DFT results

| Formula | Space group | Case | lab value | Functional | Volume per atom [Å3/atom] |
|---|---|---|---|---|---|
| Cu$_{5}$Ni | C2/m | +2% isotropic strain within the (001) plane | - | r2SCAN meta-GGA | 11.6 |
| face-centered cubic gold | - | -1.5% isotropic strain within the (001) plane | unstrained Au (Fm-3m): volume 16.96 Å³/atom (diffraction) | GGA-PBEsol | 16.9 |
| bismuth scandium oxide | R3c | - | BiScO3 (C2): volume 13.73 Å³/atom (diffraction) | GGA-PBE | 14.1 |
| InAlAs2 | Pmn21 | - | - | PBE+D3(BJ) | 25.8 |
| CrTiO$_{4}$ | Pmn2$_{1}$ | - | - | CHGNet 0.3.0 (machine-learned potential) | 11.4 |
| TaZnNdPbO$_{6}$ | F$\bar{4}$3m | - | - | MACE-MPA-0 (machine-learned potential) | 13.2 |
| Co$_{2}$VTi | Pmm2 | +2.4% isotropic strain within the (001) plane | - | PET-OMAD-S (machine-learned potential) | 12.2 |
| Cd$_{3}$MgS$_{4}$ | P3m1 | - | - | MACE-MPA-0 (machine-learned potential) | 25.5 |